Simulation summary

Task: estimate the rVV10 result for WMo3Te8 (Imm2, no. 44) (uniaxially strained by +0.75% along [001]).
Answer: hole effective mass m_h* harmonically averaged over directions 1.401 m_e, strain energy 0.486 meV atom⁻¹ and axial stress under uniaxial loading (tensile positive) 0.775 GPa

Task: estimate the DFT-PBE result for Hg2WO4 (I4/mmm).
Answer: volume per atom 15.7 Å³ per atom

Q: What does DFT-PBEsol give for Ag5As (R32, no. 155) (under biaxial strain of +0.8% in the (0001) plane)?
A: The DOS at the Fermi level is 0.228 states/eV per atom, the strain energy is 0.857 meV atom⁻¹ and the average in-plane stress (tensile positive) is 1.081 GPa.

Q: What does DFT-PBEsol give for SiGe15 (P3m1) (+2% biaxial strain in the (0001) plane, other dimensions held)?
A: The mean nearest-neighbour distance is 2.476 Å, the shortest Si–neighbor distance in the first coordination shell is 2.444 Å and the longest Si bond length in the first coordination shell is 2.476 Å.

When InAs (F-43m) is measured, the volume is 27.79 Å³/atom (diffraction).
Task: estimate the DFT-PBEsol result for NaCl-type InAs.
Answer: volume per atom 22.6 Å³ per atom

Q: What does PET-OMat-S (machine-learned potential) give for YTiFe4 (F-43m, no. 216)?
A: The volume per atom is 14.4 Å³ per atom.

Q: What does DFT-PBE give for MgZnO2 (P3m1, no. 156) (under biaxial strain of +3.6% in the (0001) plane)?
A: The static ε_r is 8.8.

Task: estimate the BLYP result for CaMn2Sb2 (P-3m1).
Answer: volume per atom 27.3 Å³ per atom

Task: estimate the GFN1-xTB (tight binding) result for WMoS2Se2 (P-6m2, no. 187).
Answer: conduction-band effective mass 0.59 m_e

Q: What does DFT-PBEsol give for KLaZr2O6 (P4/mmm)?
A: The formation enthalpy is -3.27 eV/atom.

Task: estimate the SCAN result for VPtTe4 (P2/m, no. 10) (at a pressure of 6 GPa).
Answer: calculated band-gap energy 0.00 eV

Q: What does DFT-PBE give for YGa2AlN4 (Pm)?
A: The avg. NN distance at the Y site (4 neighbors) is 2.217 Å.

Task: estimate the PET-OMat-S (machine-learned potential) result for HfTiNb2N4 (P2/m, no. 10) (remark: without LO-TO splitting).
Answer: highest Γ-point phonon frequency 562 cm-1

Q: What does rVV10 give for Ge2Ga2Te5 (P-3m1) (remark: doubtful)?
A: The density of states within about 0.2 eV of the Fermi energy is 0.439 states/eV per atom.

Task: estimate the LAK result for Lu2CaS4 (Fd-3m, no. 227).
Answer: calculated direct gap E_g,dir 3.364 eV

Q: What does DFT-PBE give for Cu6SnSb (Pmm2, no. 25) (uniaxially strained by +1.5% along [001])?
A: The longest Cu bond length in the first coordination shell is 3.147 Å and the mean transverse strain ε_trans is -0.461 %.